Calculated properties

DFT-HSE06 gives CsB(OH)$_{4}$·2H$_{2}$O in Cc a calculated electronic band gap of 7.00 eV. r²SCAN+rVV10 predicts that SnZn$_{3}$K$_{2}$As$_{4}$ in Cm has a calculated electronic band gap of 0.00 eV. DFT-HSE06 predicts that Hf$_{3}$O$_{4}$F$_{4}$ in Cmmm has a calculated electronic band gap of 6.01 eV. DD-r²SCANH with spin-orbit coupling predicts that NaAuI$_{4}$O$_{12}$ in P1 has a calculated electronic band gap of 4.50 eV. In experiments on it, the band gap is 2.6 eV. DFT-HSE06 gives KSb$_{3}$O$_{4}$Br$_{2}$ in Amm2 a calculated electronic band gap of 2.68 eV. DFT-r2SCAN gives Hf2TaN4 in C2/m a calculated electronic band gap of 0.00 eV. DFT-PBE gives Zn$_{2}$Ir$_{3}$Ba in P6/mmm a calculated electronic band gap of 0.00 eV. DFT-HSE06 gives Ba2PdTe in R-3m a calculated electronic band gap of 1.13 eV.